At the DFT-PBEsol level, SrBaSe4Te2 in P2_1 ((2+2) SL) (remark: doubtful) shows a hole effective mass mh* harmonically averaged over directions of 0.322 m_e.
At the MS-B86bl level, Ta4W2TiAl in P4/mmm (2 + 2 superlattice) shows a calculated band-gap energy of 0.00 eV.
At the DFT-HSE06 level, CuBS2 in I-42d shows a mean atomic volume of 14.1 Å³/atom.
At the r²SCAN+SOC level, Pd4La2Sb2AsP in P2_1/m ((2+2) SL) (remark: doubtful: it includes the strain energy of another functional's geometry) shows a formation enthalpy of -1.03 eV per atom.
According to HSE06+D3(BJ), CrMnS4 in P-6m2 ((1+1) SL) has a calculated band-gap energy of 0.00 eV.
At the HSE06+D3 level, a two-dimensional structure of LuOBr (lutetium oxybromide) (two monolayers in the same orientation, bromine above lutetium) shows an electron affinity (EA) of 2.83 eV.
According to DFT-PBEsol, RhY in P6_3/mmc has a DOS within ~0.4 eV of EF of 0.424 states/eV per atom.
According to DFT-HSE06, CuAgIn2Te4 in Pm (2 + 2 superlattice) has a formation enthalpy of -0.36 eV per atom.
At the DFT-r2SCAN level, hcp gold in P6_3/mmc shows a C33 of 193.0 GPa, a C44 of 19.02 GPa, an isotropic Poisson ratio (VRH) of 0.427, a polycrystalline P-wave velocity of 3.128 km s⁻¹, a speed of sound (shear waves, polycrystal) of 1.117 km s⁻¹ and a Debye temperature ΘD from the average sound velocity of 145.2 K. Measurements on Au (Fm-3m) find a Debye temperature of 164 K (calorimetric, from T-cubed law below 20 K). Measurements on Au (phase not stated) find a Poisson's ratio of 0.42 (rolled, annealed), a longitudinal speed of sound of 3.24 km/s (plate (bulk) velocity) and a transverse speed of sound of 1.2 km/s (hard drawn, isotropic).
According to optPBE-vdW, AlPt3 in Pm-3m (remark: doubtful: it includes the strain energy of another functional's geometry) has a formation enthalpy of -0.66 eV per atom. Experiment gives AlPt3 (P4/mbm) a formation enthalpy of -280 kJ/mol, or -0.7255 eV/atom (quoted from the de Boer 1988 and Pretorius 1991 compilations).
According to DFT-PBEsol, AlPtY2 in Amm2 has a DOS within ~0.4 eV of EF of 0.904 states/eV per atom.
According to WC, CoCrSi in P6_3/mmc has a DOS within ~0.4 eV of EF of 1.127 states/eV per atom, a spin polarization ratio near the Fermi energy of 23.60 % and a highest spin magnetic moment among all atomic sites of 1.205 μ_B.
According to rVV10, AuCuS2F2 in P2/c ((2+2) SL) has a mean atomic volume of 17.1 Å³/atom.
According to DFT (LDA), Ge2InGaBi2Se2 in P3m1 ((1+1) SL) (remark: doubtful) has an average electron effective mass of 0.20 m_e.
At the SevenNet-0+D3(BJ) (machine-learned potential) level, Ag2SiTeSe2 in Cmc2_1 (remark: doubtful: it relaxed to a cell whose proportions differ from the given one's by over 8%) shows a bulk modulus B0 of 40 GPa.
At the MS2 level, CoFeTa4 in I422 (remark: doubtful: it includes the strain energy of another functional's geometry) shows a formation enthalpy of -0.16 eV per atom.
According to SCAN, Zn2VS4 in I-4 has a calculated band-gap energy of 0.00 eV.
According to DFT-r2SCAN, CoSrBaGe in Pm ((2+2) SL) has a DOS within ~0.4 eV of EF of 1.050 states/eV per atom.
According to DFT-PBEsol, CdZnCa2P2 in Cm ((1+1) SL) has a speed of sound (shear waves, polycrystal) of 2.773 km s⁻¹ and a Debye temperature ΘD from the average sound velocity of 328.3 K.
At the SevenNet-l3i5 (machine-learned potential) level, RhTa in P4/mmm shows a C44 of 56.67 GPa, an isotropic Poisson ratio (VRH) of 0.422, a polycrystalline P-wave velocity of 4.500 km s⁻¹, a speed of sound (shear waves, polycrystal) of 1.657 km s⁻¹ and a Debye temperature ΘD from the average sound velocity of 221.8 K.
At the DFT-PBEsol level, AlPd2Ti in P6_3/mmc shows a mean atomic volume of 15.6 Å³/atom.
According to Stillinger-Weber (force field), Zn4TeSSe2 in I-4 ((1+1) SL) has a Debye temperature ΘD from the average sound velocity of 296.6 K.
At the DFT-r2SCAN level, cubic antiperovskite SnBa3O shows a lattice constant a of 5.465 Å, a density ρ of 5.563 g/cc, a mean distance to the closest neighbouring atom of 2.959 Å and a mean Ba–neighbor distance (2 nearest neighbors) of 2.732 Å. In experiments on it, a = 5.444 Å (single crystal, 295 K, single-crystal XRD).
According to DFT-PBEsol, CsRbAg2Cd2Se4 in P-4m2 (1 + 1 superlattice) has a hole effective mass mh* harmonically averaged over directions of 1.014 m_e.